When Hf3Sn2N2 (space group P-3m1) is calculated with DFT-r2SCAN, the mean atomic volume is 18 Å3/atom.
When Cu2InAlTe4 (space group I-4) is calculated with r2SCAN+rVV10, the mean atomic volume is 28 Å3/atom.
When GdGaTiO5 (space group Pbam) is calculated with r2SCAN+U, the mean atomic volume is 12 Å3/atom.
When Ga2AlRhO6 (space group P21/m) is calculated with DFT-HSE06, the mean atomic volume is 10 Å3/atom.
When CeZr2N4 (space group Pnma) is calculated with DFT-r2SCAN, the mean atomic volume is 13 Å3/atom.
In the lab, NiAs (P63/mmc) shows a volume of 14.07 Å³/atom (diffraction). We ran DFT-r2SCAN on nickeline (NiAs) and found that its mean atomic volume is 14 Å3/atom.
When Cu2CdIn2Se5 (space group Cm) is calculated with r2SCAN+rVV10, the mean atomic volume is 25 Å3/atom.
When Cs4SrHgF8 (space group P4/mbm) is calculated with DFT-r2SCAN, the mean atomic volume is 23 Å3/atom.
When IrSi5P3 (space group P1) is calculated with DFT-r2SCAN, the mean atomic volume is 17 Å3/atom.
When MgCdIn2I6 (space group P21/m) is calculated with r2SCAN+rVV10, the mean atomic volume is 36 Å3/atom.
When LiGdHg30Se8S24 (space group Cm) is calculated with r2SCAN+rVV10, the mean atomic volume is 26 Å3/atom.
We ran DFT-r2SCAN on FeCoSn (space group P21/m) and found that its mean atomic volume is 16 Å3/atom.
We ran DFT-r2SCAN on Ba9As2Se6 (space group Cmcm) and found that its mean atomic volume is 38 Å3/atom.
When Co2NbAl (space group P63/mmc) is calculated with DFT-r2SCAN, the mean atomic volume is 14 Å3/atom.
We ran DFT-r2SCAN on Sc9Hf11C4N16 (space group C2/m) and found that its mean atomic volume is 12 Å3/atom.
We ran DFT-HSE06 on Zn2Mn3O8 (space group P4332) and found that its mean atomic volume is 11 Å3/atom.
When ZrSi2 (Cmcm) is measured, the volume is 16.79 Å³/atom (diffraction). We ran r2SCAN+rVV10 on ZrSi2 (space group P6222) and found that its mean atomic volume is 17 Å3/atom.
When CoNiBe2 (space group Fm-3m) is calculated with DFT-r2SCAN, the mean atomic volume is 9 Å3/atom.
We ran r2SCAN+U on YCuO3 (space group P63/mmc) and found that its mean atomic volume is 12 Å3/atom.
When Ti7V2Os8Si2 (space group I4/mmm) is calculated with DFT-r2SCAN, the mean atomic volume is 14 Å3/atom.
We ran DFT-r2SCAN on LiCu3S2 (space group Pn-3m) and found that its mean atomic volume is 14 Å3/atom.
We ran DFT-PBEsol on BaZr2RuGe (space group P4/nmm) and found that its mean atomic volume is 25 Å3/atom.
We ran HSE06+D3 on PdCO3 (space group P21/m) and found that its mean atomic volume is 12 Å3/atom.
When Ni18ZnGa11Al6 (space group P-62m) is calculated with DFT-r2SCAN, the mean atomic volume is 14 Å3/atom.
When Cu6Sn2SiS9 (space group C2) is calculated with r2SCAN+rVV10, the mean atomic volume is 19 Å3/atom.
When Ba16Cu7ThHfTe7O48 (space group Amm2) is calculated with r2SCAN+U, the mean atomic volume is 14 Å3/atom.
We ran r2SCAN+U on Cs15KLi16Co7O28(CO4) (space group P1) and found that its mean atomic volume is 16 Å3/atom.
When AgTi3Se6 (space group P-31m) is calculated with DFT-r2SCAN, the mean atomic volume is 22 Å3/atom.
We ran DFT-r2SCAN on Sr6Mn2TiGe3O18 (space group Cmmm) and found that its mean atomic volume is 11 Å3/atom.
When BaCo2P4 (space group I4/mmm) is calculated with DFT-r2SCAN, the mean atomic volume is 17 Å3/atom.
When Co4Pt3 (space group Cmmm) is calculated with DFT-r2SCAN, the mean atomic volume is 13 Å3/atom.
We ran DFT-r2SCAN on NbWC2 (space group P63/mmc) and found that its mean atomic volume is 11 Å3/atom.